{"formula": "GeS", "sg": "R3m", "case": "2D sheet, 2-layer stack", "xc": "PBE0@PBE", "remark": "doubtful", "E_vac − E_VBM [eV]": 7.1, "experimental value": "GeS (orthorhombic layered, Pnma): ionisation energy 5.74 eV (XPS)"}
{"formula": "cubic BAs", "sg": "F-43m", "case": "(110) surface plane, 11.8-Å-thick slab", "xc": "HSE06@PBE", "E_vac − E_VBM [eV]": 5.5}